In experiments on LiMgVO4 (Cmcm), the band gap is 3.43 eV (powder, UV-Vis diffuse reflectance). LiMgVO4 (No. 63) was studied in HSE06, where its calculated minimum vertical gap between the valence and conduction bands equals 5.39 eV.
Measurements on Mg2Si (Fm-3m) find a smallest direct gap of 2.17 eV. Within GLLB-SC, cubic magnesium silicide (on the r2SCAN structure) is found to have a calculated minimum vertical gap between the valence and conduction bands of 2.53 eV.
Within BEEF-vdW, CsTmZnTe3 (No. 63) (remark: 4f levels left out) is found to have a calculated minimum vertical gap between the valence and conduction bands of 1.46 eV.
As measured, Ag2WO4 (Pnn2) has an optical gap of 3.22 eV (at an unstated temperature, on a commercial sample). Within LDA, silver(I) tungstate (No. 34) is found to have a calculated minimum vertical gap between the valence and conduction bands of 1.02 eV.
As measured, CsTmCdTe3 (Cmcm) has a band gap of 2.01 eV (orthorhombic). Within B3LYP, CsTmCdTe3 (No. 63) (remark: 4f levels left out) is found to have a calculated minimum vertical gap between the valence and conduction bands of 2.74 eV.
marcasite-type FeSe2 (Pnnm) was studied in OFR2, where its calculated minimum vertical gap between the valence and conduction bands equals 1.08 eV.
NdAlO3 (R-3c) was studied in B3LYP (remark: 4f levels left out), where its calculated minimum vertical gap between the valence and conduction bands equals 6.28 eV.
In the lab, HgGa2S4 (I-4) shows a smallest direct gap of 2.84 eV. defect chalcopyrite mercury thiogallate (No. 82) was studied in vdW-DF-cx, where its calculated minimum vertical gap between the valence and conduction bands equals 1.59 eV.